When Mg3 Pb4 S3 Se4 in R3m (+3.38% shear strain between [11-20] and [0001]) is calculated with HSE, the calculated VBM–CBM gap is 0.68 eV.

When Ga3 Lu1 in I4/mmm is calculated with HSE, the calculated VBM–CBM gap is 0.00 eV. When Ga3 Lu1 (Pm-3m) is measured, the band gap is 0 eV (a metal, no gap).

We ran DD-r2SCANH on F2 S1 Th1 in Pmmn and found that its calculated VBM–CBM gap is 4.58 eV.

When Mo1 O6 V2 in P$\bar{3}$1m (+3.6% biaxial strain in the (0001) plane, other dimensions held) is calculated with PBEsol+DMFT, the calculated VBM–CBM gap is 0.00 eV.

When Ga4 Ni1 Pt2 Y1 in R$\bar{3}$m is calculated with DFT-LDA, the calculated VBM–CBM gap is 0.00 eV.

When As3 N5 in C2/c (at 20 GPa) is calculated with HSE12, the calculated VBM–CBM gap is 3.24 eV.

We ran HSE on Cu2 Sn2 Y1 in P4/nmm and found that its calculated VBM–CBM gap is 0.00 eV.

When MgInF5 in Immm is calculated with AM05, the calculated VBM–CBM gap is 3.50 eV.

We ran AM05 on Ag1 Mg1 Y2 in Fm$\bar{3}$m and found that its calculated VBM–CBM gap is 0.00 eV.

We ran r2SCAN-L on Cr1 O3 in Pm$\bar{3}$m (remark: not the ground state) and found that its calculated VBM–CBM gap is 0.00 eV. Measurements on Cr1 O3 (Ama2) find an optical gap of 2.0 eV (crystalline).

When Sc3Ni2Ag in P4/mmm (-1.2% biaxial strain in the (100) plane) is calculated with GGA-PBEsol, the calculated VBM–CBM gap is 0.00 eV.

We ran GGA-PBEsol on Ba1 Si4 Sr1 in P6/mmm (on the lattice of BaCaSi4) and found that its calculated VBM–CBM gap is 0.00 eV.

When Pt2 Sn3 in P6$_{3}$/mmc is calculated with MS-PBEl, the calculated VBM–CBM gap is 0.00 eV.

When Pb4 S7 Se1 Zn4 in P3m1 (on the lattice of Pb4Cd4S7Se) is calculated with r2SCANh, the calculated VBM–CBM gap is 1.30 eV.

When Al3 Ga4 N3 Sb4 in R3m is calculated with HSE, the calculated VBM–CBM gap is 0.00 eV.

We ran DD-r2SCANH on Li2 S1 Se3 Ta2 in P3m1 and found that its calculated VBM–CBM gap is 1.11 eV.